First-principles data

[PBE] Bi2Te2Se, sheet: hole mass (harmonic mean over directions) = 0.515 m_e
[PBE] AlLu2ScO6 in P-6m2, hexagonal: energy of formation = -3.34 eV per atom
[PBE] NiCoSi4 in R-3m, rhombohedral, -0.8% strain applied along the [0001] axis: volume = 13.0 Å³ per atom
[PET-MAD-S 1.6 (machine-learned potential)] B2 YMg: volume = 27.8 Å³ per atom [experiment: volume = 27.20 Å³/atom (diffraction)]
[r²SCAN] CdMgS2 in R-3m, rhombohedral: computed smallest direct gap = 2.127 eV
[CHGNet 0.3.0 (machine-learned potential)] delta-WN in P-6m2, hexagonal, -1.5% equibiaxial strain in (11-20), other strain components zero: lowest optical phonon at the zone centre (negative if imaginary) = 60.50 cm⁻¹
[PW91] pyrargyrite (Ag3SbS3) in R3c: computed band gap = 0.95 eV [experiment: band gap = 1.8 eV (pyrargyrite)]
[PBEsol] MoB2 in P6_3/mmc, hexagonal, +4.5% equibiaxial strain in (11-20), other strain components zero: density of states within about 0.2 eV of the Fermi level = 0.223 states/eV per atom, energy relative to the unstrained cell = 84.28 meV/atom, mean in-plane stress, positive in tension = 29.55 GPa